Calculated properties

SrAlSiN3 (Cc); r2SCAN meta-GGA; V/N: 12 Å³ per atom
Sr2YAg5S6 (C2/m); r2SCAN meta-GGA; V/N: 22 Å³ per atom
rock-salt YSb; r2SCAN meta-GGA; V/N: 30 Å³ per atom; vs observed: volume 29.28 Å³/atom (diffraction)
MnFe3Al4 (P4/mmm), nonmagnetic calculation; r2SCAN meta-GGA; V/N: 12 Å³ per atom
GdPd3 (Pm-3m); r2SCAN meta-GGA; V/N: 17 Å³ per atom; vs observed: volume 16.98 Å³/atom (diffraction)
Sr3LaTa3O12 (R3m); HSE06 hybrid DFT; V/N: 13 Å³ per atom
Mn2FeSn3 (Cmmm); r2SCAN meta-GGA; V/N: 19 Å³ per atom
Mg3GeO5 (P63mc); r2SCAN meta-GGA; V/N: 11 Å³ per atom
Mg2Co3O8 (P-1); r2SCAN+U; V/N: 10 Å³ per atom
YZn11Al (Imm2); r2SCAN meta-GGA; V/N: 15 Å³ per atom
Ba4PbBi3O12 (P-1); r2SCAN meta-GGA; V/N: 16 Å³ per atom
KYSiS4 (P21); r2SCAN meta-GGA; V/N: 25 Å³ per atom